DFT results

- Al4NAs3 (Amm2), ε_biax = +1.5% in the (001) plane, all other strains zero: r²SCAN+D4 (remark: doubtful: the average over energy may be far from the value at the Fermi level itself, and can even change the other way) density of states within about 0.2 eV of the Fermi level 0.079 states/eV per atom
- CdTi (P-6m2): HSE06 hybrid DFT calculated band gap 0.00 eV
- ZrVAs2 (P63mc): r2SCAN meta-GGA (remark: not the ground state) net moment 0.57 μB per atom
- ZrGe2C3 (Imm2), on the lattice of ZrSi2C3: HSE06 hybrid DFT calculated smallest direct gap 1.352 eV
- ordered MgAl0.5Ga1.5O4 (R-3m), shear strain of +3% between the [11-20] and [1-100] directions: r2SCAN meta-GGA static permittivity 9.2
- LiCaP (P63/mmc): PBEsol+D3 volume 18.3 Å³ per atom
- Ni3Co2Cu (P-3m1): PET-OMat-S (machine-learned potential) (remark: without LO-TO splitting) top optical phonon 261 cm⁻¹
- HfTaC2 (Pmmn): DFT (PBEsol) density of states within about 0.2 eV of the Fermi level 0.269 states/eV per atom, shear modulus (Hill average) 213.5 GPa, Young's modulus (Hill average) 516.4 GPa, Poisson's ratio (Hill average) 0.209, longitudinal speed of sound in a polycrystal 6.484 km/s, transverse speed of sound in a polycrystal 3.931 km/s [experiment: HfTaC2 (alloy, Fm-3m): Young's modulus = 523.8 GPa]
- Zn5Al2S8 (I-4m2): r2SCAN meta-GGA (remark: without LO-TO splitting) top optical phonon 485 cm⁻¹
- Rb2MnI4 (I4/mmm), ε_biax = -2.25% in the (001) plane, all other strains zero: optB86b-vdW+U largest spin moment on one atom 4.569 μB
- LaAg2Al2 (I4/mmm), at 6 GPa: HSEsol volume 19.8 Å³ per atom
- La2CoSn (R3m): vdW-DF density of states within about 0.2 eV of the Fermi level 1.058 states/eV per atom, mean Fermi velocity 1.898 10⁵ m/s
- LiNO3 (R-3c): GW (G₀W₀@HSE06) calculated smallest direct gap 8.344 eV
- ordered RbCl0.25Br0.75 (Pm-3m), [110] axis strained by +2.4%, remaining dimensions unchanged: DFT (PBEsol) (remark: without LO-TO splitting) top optical phonon 96 cm⁻¹
- ordered Hg0.25Mg0.75Se0.75Te0.25 (P3m1), biaxially strained by +2.4% in the (11-20) plane: HSE06 hybrid DFT volume 29.4 Å³ per atom
- InAlP2 (P-4m2), +2% biaxial strain in the (001) plane: HSE06 hybrid DFT calculated band gap 2.38 eV [experiment: In0.5Al0.5P (zincblende random alloy, F-43m): smallest direct gap = 2.6 eV (film, low-temperature optical absorption)]